compound, symmetry, system, functional, remark, calculated VBM–CBM gap [eV], experiment
Zr2TiHfO8, "C222, #21", lattice fixed to that of Zr2TiGeO8, HSE, -, 4.8, -
hcp Ar, P63/mmc, at 2 GPa, GW (G₀W₀@r2SCAN), -, 13.4, "Ar (solid, Fm-3m) at ambient pressure: band gap 14.17 eV (exciton absorption spectrum)"
MgTiPt2, "P4/mmm, #123", -, HISS, -, 0.0, -
CdInGaSe2Te2, C2, -, r2SCAN50+SOC, -, 3.8, -
Fe7Mn, "Im-3m, #229", -, LDA, -, 0.0, -
K2MnCl4Br2, "I4/mmm, #139", -, RS-DDH, -, 2.1, -
CdHg5Te6, "P3m1, #156", +1.6% uniaxial strain parallel to [0001], HSE12, -, 0.3, -
Mg2V2O7, P-1, "+1.6% uniaxial strain along [100], other dimensions held", LDA, -, 2.7, -
K2SrSnS4, "I-42m, #121", ε_biax = -3% in the (001) plane, r2SCAN+D3(BJ), -, 2.9, -
WAlO4, "Cmmm, #65", -4.5% uniaxial strain parallel to [001], LDA, -, 0.0, -
Ga3AlP4, Pm, -, HSE, -, 2.2, -
Na2Mg2Si2O7, "P-31m, #162", -, LDA, -, 4.0, -
Ta2SiGe, P2/m, -, vdW-DF2, -, 0.0, -
Fe3Al2Sn, P-3m1, -, PBEsol+DMFT, -, 0.0, -
Rh4SbAs3Se4, "R3, #146", -, DD-r2SCANH+SOC, -, 1.2, -
argutite (germania), -, -, HSE, -, 3.7, "band gap 4.6 eV (rutile, single crystal, spectroscopic ellipsometry)"
Mg2Si, Fm-3m, -1.2% uniaxial strain along [001], GGA-PBEsol, doubtful: the gap is so narrow that the bands may be crossed or inverted, 0.0, "unstrained Mg2Si (antifluorite, Fm-3m): band gap 0.77 eV (0 K, indirect)"
BiAlO3, "Cm, #8", -, rev-vdW-DF2, -, 2.0, -
BaIn2Te4, Cccm, -, HSE, -, 1.7, -
GaAl2N2P, "Cm, #8", "+2.4% (100) biaxial strain, out-of-plane dimension fixed", MS0, -, 0.9, -
Sc3SbTe2, "Immm, #71", -, r2SCAN+D3(BJ)+SOC, -, 0.0, -
Al4SnAs2Se, "I-42m, #121", -, HSE, -, 1.4, -
BeZn3Se2Te2, "Pmm2, #25", under 4.5 GPa, LDA, -, 1.5, -
ordered Ti3In0.5Ga0.5, "P-6m2, #187", -, HSE, -, 0.0, -
ordered Ba0.5Ca0.5F2, "I4_1/amd, #141", lattice fixed to that of SrCaF4, GGA-PBEsol, -, 7.1, -
antiperovskite Ti3AlC, -, "uniaxial ε_[110] = +2.25%, ε⊥ = 0", HSEsol, -, 0.0, -
ScTiNO2, "I2_12_12_1, #24", -, PBEsol+DMFT, -, 2.4, -
Cs3AgTe, "P6_3/m, #176", -1.5% uniaxial strain parallel to [0001], LDA, -, 0.0, -
Al3PSb2, "I-4m2, #119", ε_biax = -4.5% in the (001) plane, TASK, -, 1.3, -
MgVO3, "Cmcm, #63", -, revTPSS, -, 1.5, -
MgCd2Zn2Te5, "R3m, #160", -, HSE, -, 1.9, -
TiSn2, Fddd, -, optPBE-vdW, -, 0.0, -